First-principles data

With r2SCAN, we obtain for Ti₂Mn (I4/mmm) a density of 5.66 g/cm3, an energy relative to competing phases of 25 meV per atom, a cohesion energy of 4.26 eV atom⁻¹ and a N(E_F) of 0.68 per eV per atom.

Calculations on a (21-31)-oriented Mg₂IrCu₃ surface (R-3m) with r2SCAN yield a work function Φ of 4.0 eV.

Calculations on tetragonal PbTiO3 (P4mm) with r2SCAN yield a calculated smallest direct band-gap energy E_g,dir of 3.15 eV.

With r2SCAN, we obtain for a (10-10)-oriented NdCo₄Ga surface (P6/mmm) a work function Φ of 4.1 eV.

With r2SCAN, we obtain for 1:2 ordered perovskite Ba₃CaNb₂O₉ a density of 5.87 g/cm3, an energy relative to competing phases of -58 meV per atom and a cohesion energy of 6.34 eV atom⁻¹.

With r2SCAN, we obtain for Ag₂InGaSe₄ (I-4) a volume of 26 Å^3/atom.

With r2SCAN+rVV10, we obtain for a (20-1)-oriented K₂Sb₄S₇ surface (C2/c) a surface energy σ of 0.4 J m⁻².

Calculations on Al₂GeO₅ (Cmcm) with r2SCAN yield a density of 4.35 g/cm3, an energy relative to competing phases of 58 meV per atom and a cohesion energy of 5.86 eV atom⁻¹.

Calculations on Cu₂CdGeS₄ (I-42m) with HSE06 yield a calculated E_gap of 1.6 eV. When Cu2CdGeS4 (orthorhombic, Pmn21) is measured, the band gap is 2.05 eV.

With QSGW with the vertex, we obtain for icosahedral boron arsenide (B₆As) a quasiparticle band gap from QSGW including vertex corrections of 3.61 eV and a minimum direct band gap from QSGW with vertex corrections of 3.80 eV. In the lab, it shows a band gap of 3.47 eV. In the lab, B6As (R-3m) shows a smallest direct gap of 3.46 eV (film, room-temperature spectroscopic ellipsometry).

Calculations on Fe₃Ni₄Ga (I4/mmm) with r2SCAN yield a formation energy of the most stable exchange antisite pair of 0.04 eV.

With r2SCAN, we obtain for a (110)-oriented FeTa₂O₆ surface (P4₂/mnm) a surface energy σ of 1.0 J m⁻².

Calculations on CuAl₃P₂Se₂ (P-4m2) with HSE06 yield a calculated E_gap of 1.9 eV.

With r2SCAN, we obtain for the (131) surface of Ba3AuIn (Fmmm) an E_ads(H) from r2SCAN of -0.85 eV, an E_ads(O) from r2SCAN of -2.74 eV and an E_ads(H) − E_ads(O) (r2SCAN) of 1.89 eV.

With the study of a defect (r2SCAN+rVV10, against HSE06's band edges), we obtain for Pb substituting for As in realgar (As₄S₄) (P2₁/c) a defect formation energy for a midgap Fermi level, minimized over the allowed atomic chemical potentials of 1.18 eV.

Calculations on BaNiTeO₆ (P312) with r2SCAN+U yield an ε(0) of 10.